DFT results

With optPBE-vdW, we obtain for BiTeF in P63mc, #186 a volume of 28.3 Å³ per atom.
Calculations on B3Al2As4Sb in R3m with PET-OMat-S (machine-learned potential) yield a volume of 18.6 Å³ per atom.
Calculations on NaGeN in P63mc with r2SCAN+D3(BJ) yield a calculated smallest direct gap of 2.449 eV.
With HSE06, we obtain for Fe3MnCo4 in Im-3m, #229 a bulk modulus of 159 GPa.
With HSE06, we obtain for GaNaAs in C2/m, #12 (external pressure of 1.5 GPa) a longest distance from Na to its first shell of neighbours of 2.967 Å and a change in volume of -3.778 %.
With LC-ωPBE, we obtain for As2GeO5 in Cmc21, #36 a calculated band gap of 9.24 eV.
With rev-vdW-DF2, we obtain for 1T-HfS2 in P-3m1 a mean lattice thermal conductivity at 300 K of 11.93 W/(m K), a lattice thermal conductivity across the c axis at 300 K of 16.29 W/(m K), a lattice thermal conductivity along the c axis at 300 K of 3.210 W/(m K) and a mean lattice thermal conductivity at 300 K with a single isotope of each element of 12.02 W/(m K).
Calculations on Sn2Si3 in Cm, #8 with HSE06 yield a calculated smallest direct gap of 0.452 eV.
With SevenNet-0 (machine-learned potential), we obtain for Cr2NbTa3 in P4/mmm, #123 (remark: without LO-TO splitting) a top optical phonon of 174 cm⁻¹.
Calculations on Ta2GaAlCa2O10 in C2, #5 with PBEsol yield an energy of formation of -2.92 eV per atom.
Calculations on Ag3Pt in Pm-3m, #221 (under uniaxial strain of -1% in the [001] direction) with EAM (force field) yield a volume of 15.9 Å³ per atom.
Calculations on Sc8S5O7 in C2, #5 with MACE-MPA-0 (machine-learned potential) (remark: without LO-TO splitting) yield a top optical phonon of 545 cm⁻¹.
In the lab, unstrained Cu (Fm-3m) shows a band gap of 0 eV (a metal, no gap). Calculations on copper in Fm-3m, #225 (under uniaxial strain of +2% in the [110] direction) with r2SCAN+D3(BJ) yield a calculated band gap of 0.00 eV.
Calculations on V10TiZr in C2/m, #12 with PET-OMat-S (machine-learned potential) yield a bulk modulus of 140 GPa.
With PBEsol, we obtain for Cu3Mg2S4Te in R3m, #160 (under uniaxial strain of -3% in the [0001] direction) (remark: without LO-TO splitting) a top optical phonon of 414 cm⁻¹.
With PET-OMat-S (machine-learned potential), we obtain for Mo2Zr2C3 in R-3m, #166 a volume of 12.8 Å³ per atom.
Calculations on LiNaTe in P4/nmm, #129 with HSE06 yield a calculated band gap of 3.05 eV.
Calculations on CdRhF6 in R-3 with LDA yield a density of states within about 0.2 eV of the Fermi level of 0.850 states/eV per atom, a spin polarisation near the Fermi level of -92.44 % and a largest spin moment on one atom of 0.518 μB.
With AM05, we obtain for SrMg4Sc in F-43m a volume of 26.5 Å³ per atom.
Calculations on AgBa2 in I4/mcm, #140 with PBEsol yield a density of states within about 0.2 eV of the Fermi level of 1.221 states/eV per atom, a shear modulus (Hill average) of 7.12 GPa, a Young's modulus (Hill average) of 18.80 GPa, an elastic constant C11 of 33.87 GPa, an elastic constant C12 of 13.18 GPa and an elastic constant C13 of 9.62 GPa.
Calculations on silver(I) fluoride in P63/mmc, #194 ((0001)-plane biaxial strain: -1.2%) with LDA (remark: doubtful: it relaxed to a cell whose proportions differ from the given one's by over 8%) yield a density of states within about 0.2 eV of the Fermi level of 0.267 states/eV per atom, a mean Fermi velocity of 1.492 10⁵ m/s, an energy relative to the unstrained cell of 1.535 meV/atom and a mean in-plane stress, positive in tension of -1.248 GPa.
With r2SCAN+D3(BJ), we obtain for Ag2KCsO4 in C2, #5 ((001) plane strained biaxially by -3%, remaining dimensions unchanged) a static permittivity of 6.4.
With PBEsol, we obtain for CdPt2 in P-3m1, #164 a calculated band gap of 0.00 eV.
With PBEsol, we obtain for Co3Mo in I4/mmm, #139 (cell parameters taken from MoPt3) a density of states within about 0.2 eV of the Fermi level of 1.498 states/eV per atom, a mean Fermi velocity of 2.074 10⁵ m/s, a spin polarisation near the Fermi level of -40.70 % and a largest spin moment on one atom of 1.390 μB.
In the lab, FePt (P4/mmm) shows a formation enthalpy of -46 kJ/mol, or -0.2384 eV/atom (high-temperature direct synthesis calorimetry). Calculations on iron platinum in Amm2, #38 with AM05 (remark: doubtful: it includes the strain energy of another functional's geometry) yield an energy of formation of -0.09 eV per atom.
Calculations on Zr2SSeTe2 in P3m1 with vdW-DF3-opt2 yield a density of states within about 0.2 eV of the Fermi level of 0.261 states/eV per atom, a shear modulus (Hill average) of 20.80 GPa, a Young's modulus (Hill average) of 50.69 GPa, an elastic constant C11 of 85.39 GPa, an elastic constant C12 of 18.12 GPa and an elastic constant C13 of 10.66 GPa.
Calculations on AlSc2YN4 in R-3m, #166 ((10-10)-plane biaxial strain: +1.6%) with r²SCAN yield an energy relative to the unstrained cell of 7.424 meV/atom and a mean in-plane stress, positive in tension of 6.328 GPa.
Calculations on ScInN2 in P4/nmm (+1.5% biaxial strain in the (001) plane) with SevenNet-0 (machine-learned potential) yield a volume of 12.4 Å³ per atom.
Calculations on Ge3C in P-4m2, #115 with GFN1-xTB (tight binding) (remark: without LO-TO splitting) yield a top optical phonon of 442 cm⁻¹.
Calculations on LaPdPb2Si in I4mm with WC yield a calculated band gap of 0.00 eV.
Calculations on Li2Ca2Br3Cl3 in P1 with r²SCAN yield a highest zone-centre vibration of the computed cell of 294.1 cm⁻¹ and an energy of mixing from LiCaCl3 and LiCaBr3 in the R3c structure of 4.965 meV/atom.
With mBEEF, we obtain for Ge5C3 in R3m, #160 (cell parameters taken from Si5C3) a density of states within about 0.2 eV of the Fermi level of 0.166 states/eV per atom.